Calculated properties

Compound & Space group & Case & experiment & Method & Remark & Result \\
\hline
HfVF6 & Fm-3m & Cl substituting for F, 16.7% Cl & - & LDA+U & - & calculated widest gap near the Fermi level 2.712 eV; calculated gap between filled and empty levels 2.712 eV \\
plumboselite (Pb3SeO5) & - & In_Se, 1 in 4 & - & DD-r²SCANH & doubtful & calculated widest gap near the Fermi level 1.927 eV \\
Sc3Cd2InO8 & #8 & Ga_Cd (site 2 of 2), 12.5% Ga & - & r²SCAN+D3(BJ) & - & calculated widest gap near the Fermi level 2.389 eV; calculated gap between filled and empty levels 0.000 eV \\
Rb2SnTe5 & Fmmm & Sb substituting for Te (6-fold site), 1 in 20 & - & HSE12 & - & calculated widest gap near the Fermi level 0.940 eV; calculated gap between filled and empty levels 0.940 eV; net spin moment of the cell 1 μB; largest spin moment on one atom 0.463 μB \\
Fr2PtH4 & I4/mmm & neutral Pt vacancy, 28-atom cell & - & DD-RSH-CAM & doubtful & calculated widest gap near the Fermi level 2.911 eV \\
wurtzite-derived ZnSiN2 & - & Ni_Zn, 1 in 8 & - & r²SCAN+rVV10 & - & calculated widest gap near the Fermi level 1.653 eV; calculated gap between filled and empty levels 1.653 eV \\
InGa7Te2Se6 & P1 & neutral Ga vacancy (site 1 of 7), 32-atom cell & - & HSE06+D3(BJ) & - & calculated widest gap near the Fermi level 0.734 eV; calculated gap between filled and empty levels 0.000 eV \\
SnGeSe3 & P21/c & neutral Ge-on-Sn antisite, 40-atom cell & - & HSE06 & - & calculated widest gap near the Fermi level 1.527 eV; calculated gap between filled and empty levels 1.527 eV \\
Cd3Hg3Se2Te4 & P1 & - & - & PBEsol & - & calculated widest gap near the Fermi level 0.306 eV; calculated gap between filled and empty levels 0.306 eV \\
Rb3NbSe3Te & #160 & Nb_i⁰, 32-atom cell & - & DD-RSH-CAM & doubtful & calculated widest gap near the Fermi level 1.920 eV \\
vacancy-ordered double perovskite Cs2TeBr6 & - & I_Br, 1 in 24 & undoped Cs2TeBr6 (Fm-3m): optical gap 2.68 eV (powder, UV-visible absorption) & HSE06 & - & calculated widest gap near the Fermi level 2.615 eV; calculated gap between filled and empty levels 2.615 eV \\
Ca2SnO4 & #55 & - & band gap 5.05 eV & r²SCANh & - & calculated widest gap near the Fermi level 4.401 eV; calculated gap between filled and empty levels 4.401 eV \\
MgO & Fm-3m & Nb substituting for Mg, 12.5% Nb & undoped MgO (rock salt, Fm-3m): band gap 7.83 eV & r²SCAN+SOC & - & calculated widest gap near the Fermi level 3.812 eV; calculated gap between filled and empty levels 0.565 eV \\
YBiO2I2 & P4mm & neutral I-on-Bi antisite, 24-atom cell & - & HSE06+D3(BJ) & - & calculated widest gap near the Fermi level 1.823 eV; calculated gap between filled and empty levels 1.434 eV \\
Sn2GeSiO8 & Imm2 & W substituting for Sn (site 2 of 2), 1 in 8 & - & HISS & doubtful & calculated widest gap near the Fermi level 2.139 eV \\
ZrSiC2 & #156 & Nb_Zr, 1 in 9 & - & HSE06 & - & calculated widest gap near the Fermi level 1.258 eV; calculated gap between filled and empty levels 0.000 eV \\
CsPS3 & #71 & Se_S (5-fold site), 1 in 18 & - & HSE06 & - & calculated widest gap near the Fermi level 2.963 eV; calculated gap between filled and empty levels 2.963 eV \\
ordered Sn0.5Ge0.5Se2 & #1 & - & - & TASK & - & calculated widest gap near the Fermi level 2.506 eV; calculated gap between filled and empty levels 2.506 eV \\
Cs2HgI4 & #4 & - & - & DSH & - & calculated widest gap near the Fermi level 4.377 eV; calculated gap between filled and empty levels 4.377 eV \\
Ba2NCl & R-3m & O substituting for Cl, 25% O & - & PBEsol & - & calculated widest gap near the Fermi level 1.089 eV; calculated gap between filled and empty levels 0.000 eV \\
TcCl3 & #166 & Ru_Tc, 1 in 6 & - & PBE0-1/3 & doubtful: the cells may be in different spin or electronic states, so their differences needn't come from the stated change & calculated widest gap near the Fermi level 2.937 eV; calculated gap between filled and empty levels 2.937 eV; largest spin moment on one atom 1.502 μB \\
LiH3N3C3O3Cl & R3m & neutral O vacancy, 28-atom cell & - & PBE0 & - & calculated widest gap near the Fermi level 5.703 eV; calculated gap between filled and empty levels 5.703 eV \\
Rb2PoBr6 & I4/m & - & - & HSE06 & - & calculated widest gap near the Fermi level 3.557 eV; calculated gap between filled and empty levels 3.557 eV \\
ordered In0.375Al0.625P0.125As0.875 & #6 & V_Al⁰ (site 2 of 5), 32-atom cell & - & HSE06 & - & calculated widest gap near the Fermi level 0.984 eV; calculated gap between filled and empty levels 0.000 eV \\